DFT results

r2SCAN predicts that Sc4SbTe4 in C2/m has a volume of 28.0 Å³ per atom.
r2SCAN predicts that SnHf2 in P63/mmc has a volume of 21.3 Å³ per atom.
r2SCAN predicts that WHfSi in Pnma has a volume of 16.4 Å³ per atom.
r2SCAN+D3 gives α-GeS a volume of 21.6 Å³ per atom. As measured, it has a volume of 20.54 Å³/atom (diffraction).
r2SCANh predicts that Zn2CdS3 in Cc has a volume of 21.3 Å³ per atom.
r2SCAN+U predicts that A-site-ordered perovskite YCu3Mn4O12 in Im-3 has a volume of 9.6 Å³ per atom. When it is measured, the volume is 9.63 Å³/atom (diffraction).
PBEsol predicts that CoMoSi in Pnma has a volume of 12.3 Å³ per atom.
r2SCAN+rVV10 gives ZnPdF6 in R-3 a volume of 11.7 Å³ per atom. Experimentally, it has a volume of 12.10 Å³/atom (diffraction).